pyrite-type SnO2 [Pa-3, #205] by PBEsol -> crystallographic density Dx 7.469 g/cm^3, mean nearest-neighbour (NN) spacing 2.090 Å, unit-cell parameter a 5.118 Å, shortest Sn nearest-neighbor distance 2.090 Å [observed: SnO2 (tetragonal, hexagonal or orthorhombic): density 6.95 g/cm³]
Mn6MoO12 [R-3] by PBE+U -> largest on-site spin moment 3.990 μ_B
TaScBa2O6 [Fm-3m, #225], fixed Ba2YTaO6 cell by PBEsol -> calculated minimum direct band gap 2.922 eV [observed: unstrained TaScBa2O6 (Fm-3m): band gap 4.66 eV (powder, diffuse reflectance)]
InPO4 [P3_121, #152] by r²SCAN+rVV10 (remark: doubtful: the result may have an error that comes from the set-up or the analysis) -> hole effective mass (harmonic mean over directions) 6.195 m₀